Computed values

With DFT-r2SCAN, we obtain for CeScNi4 (F-43m) a ΔE_f of -0.38 eV per atom.

Calculations on NaBa2RhO6 (Fm-3m) with DFT-PBEsol yield a density ρ of 6.01 g/cm3 and an electronic density of states at the Fermi level N(E_F) of 0.61 per eV per atom.

With r2SCAN+D4, we obtain for BiOF (Cmcm, #63) a mean atomic volume of 14.2 A^3/atom. When BiOF (P4/nmm) is measured, the volume is 14.66 Å³/atom (diffraction).

With DFT-HSE06, we obtain for LiPF6 (R-3) a calculated min. direct gap of 10.79 eV.

With DFT-r2SCAN, we obtain for CsRbCN₂ (P3̄m1, #164) a density ρ of 3.09 g/cm3, an energy above the convex hull of competing phases of 73 meV/atom and a cohesive energy (E_coh) of 4.22 eV per atom.

With r2SCAN+rVV10, we obtain for UO₂(OH)₂·H₂O (Pnc2, #30) a mean atomic volume of 11.3 A^3/atom.

With DFT-PBE, we obtain for Na₃Hg₂ (P4₂/mnm, #136) a net magnetic moment μ of 0.00 μB per atom.

Calculations on ScNi₂Si₅ (Cmmm, #65) with DFT-PBE yield a density ρ of 4.32 g/cm3, an energy above the convex hull of competing phases of 69 meV/atom, a cohesive energy (E_coh) of 5.01 eV per atom and an electronic density of states at the Fermi level N(E_F) of 0.28 per eV per atom.

Calculations on Zn₂GaSbN₄ (I4̄, #82) with r2SCAN+D4 yield a ΔE_f of -0.22 eV per atom.

With r2SCAN+D4, we obtain for HP₂O₂F₃ (P2₁, #4) a ΔE_f of -2.00 eV per atom.

Calculations on EuCuBi (P6₃/mmc, #194) with DFT-r2SCAN yield a highest magnetic moment on any atom of 6.91 μB, a μ_0M of 1.04 T, an absolute value of the spin polarization at E_F of 94 % and an energy gain of the FM state over the most stable alternative spin configuration of 4 meV per magnetic atom. When it is measured, the saturation moment per atom is 2.43 μB (hexagonal ZrBeSi-type, single crystal, in a saturating field, along c, 2 K, isothermal magnetisation up to 16 T).

With DFT-HSE06, we obtain for NaFe₂F₆ (P312, #149) a bandgap calculated with the HSE06 hybrid functional of 1.58 eV.

Calculations on CuHgPS₄ (I4̄, #82) with DFT-r2SCAN yield a net magnetic moment μ of 0.00 μB per atom.

Calculations on BaMgF₄ (Cmc2₁, #36) with DFT-HSE06 yield a calculated electronic band gap of 9.31 eV. In experiments on it, the optical gap is 9.5 eV (absorption onset from transmission and excitation spectra).

With r2SCAN+rVV10, we obtain for TlAuTe₃ (C2/c, #15) a ΔE_f of -0.12 eV per atom.

With r2SCAN+rVV10, we obtain for K₂InCl₃ (Cmmm, #65) a net magnetic moment μ of 0.00 μB per atom.

With r2SCAN+U, we obtain for Fe₂O₃ (C2, #5) a highest magnetic moment on any atom of 3.91 μB and a μ_0M of 0.53 T. Measurements on Fe2O3 (α, corundum, R-3c) find an ordered moment of 5 μB (for Fe). Measurements on Fe2O3 (γ (spinel), Fd-3m) find a saturation magnetisation of 0.52 T.

With r2SCAN+rVV10, we obtain for Mn2CrHf2N5 (R3m) a ΔE_f of -1.27 eV per atom.

With DFT-PBE, we obtain for Ag2Ba9S8 (R-3m) a density ρ of 4.52 g/cm3, an energy above the convex hull of competing phases of 25 meV/atom and a cohesive energy (E_coh) of 4.26 eV per atom.

With DD-r2SCANH with spin-orbit coupling, we obtain for KReO4 (I41/a) a calculated electronic band gap of 7.61 eV.

Calculations on U₂Ta₆N₇ (Fm3̄m, #225) with DFT-r2SCAN yield an elastic bulk modulus of 308 GPa, an elastic shear modulus of 117 GPa and an E of 310 GPa.

With DFT-HSE06, we obtain for BaFe₂S₃ (Cmcm, #63) a calculated electronic band gap of 2.11 eV. Measurements on BaFe2S3 (Cmcm) find a band gap of 0.16 eV (Arrhenius fit of resistivity).

Calculations on BaPbSe₂ (R3̄m, #166) with r2SCANh yield a calculated min. direct gap of 2.43 eV and a density ρ of 6.33 g/cm3.

Calculations on BaCoN (P6₃/mmc, #194) (double counting: following, kelvin: 600) with PBEsol+DMFT at 600 K yield a relative DMFT spectral weight of the magnetic ions at the poorer gap edge (taken as 0 for no gap or a gap set by a wide band) of 0.0 %.